First-principles data

Task: estimate the HSE06 result for AgAlC4P2N2 [Cmm2].
Answer: calculated band gap 4.26 eV

Task: estimate the HISS result for TaW5 [Cmmm] (-2.4% uniaxial deformation along [001]).
Answer: volume 15.9 Å³/atom

Task: estimate the PET-OMAD-S (machine-learned potential) result for PbB2SnO6 [R-3] (+3% uniaxial deformation along [0001]).
Answer: volume 12.3 Å³/atom

Q: What does LDA give for Ti2Sn [I4/mmm] (+1.2% shear strain between [001] and [100])?
A: The density of states within about 0.2 eV of the Fermi level is 1.008 states/eV per atom, the mean Fermi velocity is 1.960 10⁵ m/s, the energy relative to the unstrained cell is 0.766 meV/atom and the shear stress is 1.191 GPa.

Q: What does r2SCAN0 give for Na2SiSeO6 [R3] (biaxially strained by +2.25% in the (11-20) plane)?
A: The calculated band gap is 6.35 eV.

Task: estimate the PBEsol result for NbO-type tungsten mononitride (biaxially strained by +1% in the (001) plane).
Answer: density of states within about 0.2 eV of the Fermi level 0.293 states/eV per atom, Drude plasma energy (mean over directions) 5.496 eV, Drude plasma energy (in the basal plane) 5.500 eV, Drude plasma energy (along c) 5.489 eV, resistivity times mean free path, ρλ (mean over directions) 11.22 10⁻¹⁶ Ω m² and resistivity times mean free path, ρλ (in the basal plane) 11.23 10⁻¹⁶ Ω m²

Task: estimate the r2SCAN result for Pd5Sn [C2/m].
Answer: lowest optical phonon at the zone centre (negative if imaginary) 78.99 cm⁻¹

Task: estimate the PET-OMat-S (machine-learned potential) result for L12 MnPt3 [Pm-3m] (biaxially strained by -1.6% in the (110) plane) (remark: without LO-TO splitting).
Answer: highest zone-center phonon frequency 212 cm-1

Task: estimate the PBEsol result for Ta2Si (ditantalum silicide) [P-3m1] ((10-10) plane strained biaxially by -3%, remaining dimensions unchanged) (remark: without LO-TO splitting).
Answer: highest zone-center phonon frequency 466 cm-1

Q: What does r2SCAN give for KAuF6 (potassium hexafluoroaurate) [R-3] (cell parameters taken from RbAuF6) (remark: without LO-TO splitting)?
A: The highest zone-center phonon frequency is 619 cm-1.

Q: What does r2SCAN give for Mg2CdZnO4 [R3m] (+1% uniaxial strain along [0001])?
A: The energy relative to the unstrained cell is 0.837 meV/atom and the uniaxial stress, positive in tension is 2.756 GPa.

Experiment gives unstrained CeO2 (Fm-3m) a volume of 13.18 Å³/atom (298 K, diffraction).
Task: estimate the PET-OMat-S (machine-learned potential) result for ceria (CeO2) (+2.4% uniaxial deformation along [110]).
Answer: volume 13.7 Å³/atom